{"formula": "Ti3Nb13", "sg": "Amm2, no. 38", "xc": "DFT (LDA)", "density of states within about 0.4 eV of the Fermi level [states/eV per atom]": 1.530}
{"formula": "Sc2GeSe4", "sg": "R3m, no. 160", "xc": "rVV10", "density of states within about 0.4 eV of the Fermi level [states/eV per atom]": 0.188}
{"formula": "PdAl2", "sg": "Fm-3m, no. 225", "case": "Pb atom occupying a Pd lattice site, sublattice concentration 1/16", "xc": "DFT-r2SCAN", "remark": "doubtful", "density of states within about 0.4 eV of the Fermi level [states/eV per atom]": 0.324}
{"formula": "BaMgPb", "sg": "P4/nmm, no. 129", "xc": "mTASK", "density of states within about 0.4 eV of the Fermi level [states/eV per atom]": 0.040}
{"formula": "Mg5Rh6Bi", "sg": "C2/m", "case": "neutral Mg-on-Rh antisite (8-fold site), 36-atom cell", "xc": "DFT-r2SCAN", "density of states within about 0.4 eV of the Fermi level [states/eV per atom]": 0.273}
{"formula": "Zr4N3", "sg": "I4/mmm", "case": "neutral N interstitial, 35-atom cell", "xc": "DFT-r2SCAN", "density of states within about 0.4 eV of the Fermi level [states/eV per atom]": 0.399}
{"formula": "In7N2P2Sb3", "sg": "R3m", "case": "neutral In vacancy (site 5 of 7), 42-atom cell", "xc": "HISS", "density of states within about 0.4 eV of the Fermi level [states/eV per atom]": 0.226}
{"formula": "Ti3Ta2NbRu6", "sg": "P4mm", "xc": "r2SCAN+rVV10", "density of states within about 0.4 eV of the Fermi level [states/eV per atom]": 0.987}
{"formula": "AgCuIn4", "sg": "Cccm", "case": "neutral In-on-Ag antisite, 36-atom cell", "xc": "DFT-PBEsol", "density of states within about 0.4 eV of the Fermi level [states/eV per atom]": 0.363}
{"formula": "Y4Pd2Ag", "sg": "R-3m, no. 166", "xc": "DFT-r2SCAN", "density of states within about 0.4 eV of the Fermi level [states/eV per atom]": 0.750}
{"formula": "Y5Ge3", "sg": "P63/mcm", "case": "Si substituting for Ge, 1 in 12", "xc": "HSE12s", "density of states within about 0.4 eV of the Fermi level [states/eV per atom]": 0.453}
{"formula": "Co2Ni2Si3Ge5", "sg": "Cm, no. 8", "xc": "DFT-r2SCAN", "density of states within about 0.4 eV of the Fermi level [states/eV per atom]": 0.263}
{"formula": "dicobalt boride (Co2B)", "sg": "I4/mcm, no. 140", "expt.": "ordered moment = 0.8 μB (tetragonal CuAl2-type, for Co)", "xc": "DFT-PBEsol", "density of states within about 0.4 eV of the Fermi level [states/eV per atom]": 1.057, "spin polarisation near the Fermi level [%]": -47.59, "largest spin moment on one atom [μB]": 0.961}
{"formula": "FeCoNiB3", "sg": "Cm, no. 8", "xc": "DFT-PBEsol", "density of states within about 0.4 eV of the Fermi level [states/eV per atom]": 0.468, "spin polarisation near the Fermi level [%]": -2.96, "largest spin moment on one atom [μB]": 0.626}
{"formula": "Ga3BN2As2", "sg": "Cm, no. 8", "case": "neutral interstitial As, 32 atoms per supercell", "xc": "DFT-HSE06", "density of states within about 0.4 eV of the Fermi level [states/eV per atom]": 0.093}
{"formula": "YMn2B2", "sg": "I4/mmm, no. 139", "xc": "r2SCAN+rVV10", "density of states within about 0.4 eV of the Fermi level [states/eV per atom]": 0.453, "spin polarisation near the Fermi level [%]": -17.19, "largest spin moment on one atom [μB]": 2.192}
{"formula": "Ag2RhCl6", "sg": "R-3, no. 148", "xc": "DFT (LDA)", "density of states within about 0.4 eV of the Fermi level [states/eV per atom]": 0.874}
{"formula": "D019 Fe3Ga", "sg": "P63/mmc", "case": "Ru substituting for Fe, 1 in 18", "xc": "DFT-HSE06", "density of states within about 0.4 eV of the Fermi level [states/eV per atom]": 0.379, "spin polarisation near the Fermi level [%]": -35.07, "net spin moment of the cell [μB]": 46.71, "largest spin moment on one atom [μB]": 2.957}
{"formula": "Pt16GaCu15", "sg": "R-3m, no. 166", "xc": "DFT (LDA)", "density of states within about 0.4 eV of the Fermi level [states/eV per atom]": 0.501}
{"formula": "Pt12Sn3Pb", "sg": "Im-3m, no. 229", "xc": "DFT-r2SCAN", "density of states within about 0.4 eV of the Fermi level [states/eV per atom]": 0.319, "energy of mixing from Pt3Sn and Pt3Pb in the Pm-3m structure [meV/atom]": 1.051}
{"formula": "V2CrMn", "sg": "Fm-3m, no. 225", "case": "neutral vanadium-on-Cr antisite defect, 32 atoms per supercell", "xc": "DFT-PBEsol", "density of states within about 0.4 eV of the Fermi level [states/eV per atom]": 0.663}
{"formula": "Zr4Co7Ge3Si3", "sg": "R3m", "xc": "optPBE-vdW", "density of states within about 0.4 eV of the Fermi level [states/eV per atom]": 0.532}
{"formula": "Rh2Cu5", "sg": "P-1, no. 2", "case": "Pt atom occupying a Cu lattice site (next to 8 Cu and 4 Rh), sublattice concentration 1/20", "xc": "DFT-r2SCAN", "density of states within about 0.4 eV of the Fermi level [states/eV per atom]": 0.946}
{"formula": "ordered BaIn3.5Al0.5", "sg": "P-4m2, no. 115", "case": "neutral missing In atom (site 3 of 5), 30 atoms per supercell", "xc": "DFT-PBEsol", "density of states within about 0.4 eV of the Fermi level [states/eV per atom]": 0.371}
{"formula": "NbV5CoRh", "sg": "Pmm2, no. 25", "xc": "DFT (LDA)", "density of states within about 0.4 eV of the Fermi level [states/eV per atom]": 1.093}
{"formula": "YScPt", "sg": "P31m, no. 157", "case": "Ti atom occupying an Y lattice site, sublattice concentration 1/9", "xc": "DFT-PBEsol", "density of states within about 0.4 eV of the Fermi level [states/eV per atom]": 0.993}
{"formula": "Ba4As", "sg": "I4/m, no. 87", "xc": "DFT-HSE06", "density of states within about 0.4 eV of the Fermi level [states/eV per atom]": 0.733}
{"formula": "La3CuN3", "sg": "P4/mmm, no. 123", "case": "neutral missing N atom (next to 1 Cu), 28 atoms per supercell", "xc": "optPBE-vdW", "density of states within about 0.4 eV of the Fermi level [states/eV per atom]": 0.304}
{"formula": "Ga3Al2N3Sb2", "sg": "Cm, no. 8", "xc": "DFT (LDA)", "density of states within about 0.4 eV of the Fermi level [states/eV per atom]": 0.116}
{"formula": "IrRh2", "sg": "I41/amd, no. 141", "xc": "DFT-r2SCAN", "density of states within about 0.4 eV of the Fermi level [states/eV per atom]": 1.184}
{"formula": "Ir3ZnGa2", "sg": "P4/mmm, no. 123", "case": "Ni atom occupying a Zn lattice site, sublattice concentration 1/4", "xc": "DFT-PBEsol", "density of states within about 0.4 eV of the Fermi level [states/eV per atom]": 0.336, "spin polarisation near the Fermi level [%]": -10.68, "net spin moment of the cell [μB]": 0.864, "largest spin moment on one atom [μB]": 0.514}
{"formula": "Ta3V3Rh2", "sg": "R32", "case": "neutral Ta-on-Rh antisite, 32-atom cell", "xc": "r2SCAN+SOC", "density of states within about 0.4 eV of the Fermi level [states/eV per atom]": 0.801}